Computed values

## CdPbSSe (P3m1)
PET-OMAD-S+D3(BJ) (machine-learned potential) results
remark: without LO-TO splitting
ω_max(Γ): 274 cm^-1

## β-Si3N4, -2.25% (10-10) biaxial strain
PBE+D3(BJ) results
computed Eg (direct): 4.817 eV
measured: unstrained Si3N4 (Fd-3m): band gap = 5.05 eV

## monoclinic WO3 (P21/c), uniaxially strained by +2% along [100]
PET-OMAD-S (machine-learned potential) results
volume per atom: 13.8 Å3/atom
measured: unstrained WO3 (P21/c): volume = 13.22 Å³/atom (diffraction)

## galena (PbS) (Fm-3m)
DFT-LDA results
volume per atom: 25.1 Å3/atom
measured: volume = 25.86 Å³/atom (120 K, diffraction)

## Al3PAs2 (P3m1)
revPBE results
formation energy: -0.55 eV/atom

## ordered Sn0.25Si0.25Ge0.5 (P-4m2)
HSE results
computed band-gap energy: 0.42 eV

## PbTiO3 (Amm2)
GGA-PBE results
electron effective mass: 0.97 m₀

## Ge2SiC (Pmm2), uniaxially strained by +2% along [010]
RPBE results
computed band-gap energy: 0.00 eV

## VAsBr, two-dimensional crystal, biaxial strain ε∥ = +1%
GGA-PBE results
remark: doubtful: the smearing may have much effect on the result
magnetic moment: 0.28 μ_B/atom

## CdGe2SiTe5 (P3m1), -0.8% (0001) biaxial strain
DFT-LDA results
volume per atom: 25.8 Å3/atom

## Sb2S3, sheet, +0.8% uniaxial strain along a shortest lattice vector
SCAN results
electron affinity: 5.25 eV

## rock-salt HoAs
DFT-LDA results
remark: not the ground state
computed band-gap energy: 0.00 eV

## Y2Sc2AlN5 (Cm), -3.6% uniaxial strain along [100]
GGA-PBE results
computed band-gap energy: 0.44 eV

## cubic SrTiO3 (Pm-3m)
SCAN results
volume per atom: 11.9 Å3/atom
measured: volume = 11.91 Å³/atom (diffraction)

## As2Te2Se, two-dimensional crystal
PBE+D4 results
electron affinity: 3.92 eV

## Sc2PbS4 (Pnma)
GGA-PBEsol results
first-shell S bond distance (max.): 2.620 Å

## Sr4Mn3P5 (Amm2)
GGA-PBE results
magnetic moment: 0.00 μ_B/atom

## YBiV2O8 (I-4)
GGA-PBE results
remark: without LO-TO splitting
ω_max(Γ): 802 cm^-1

## MgLiSn (F-43m), +2% uniaxial strain along [111]
SCAN results
volume per atom: 21.8 Å3/atom

## Ag (Im-3m)
RPBE results
N(E) within ~0.2 eV of EF: 0.278 states/eV per atom
Fermi-surface average of vF: 13.82 10⁵ m/s

## FePt2Ni9 (P4/mmm), uniaxially strained by +1% along [001]
DFT-LDA results
magnetic moment: 0.74 μ_B/atom

## ordered Hg0.75Cd0.25 (P63/mmc)
r²SCAN results
N(E) within ~0.2 eV of EF: 0.266 states/eV per atom

## PtNi5Al2 (R-3m), under an applied pressure of 2 GPa
WC results
N(E) within ~0.2 eV of EF: 0.769 states/eV per atom

## YNbO4 (P21), (001)-plane biaxial strain: -3%, cell clamped out of plane
TPSS results
hole effective mass (harmonic mean over directions): 2.361 m₀
strain energy Es: 29.94 meV per atom
average of the two in-plane principal stresses (tension taken as positive): -13.54 GPa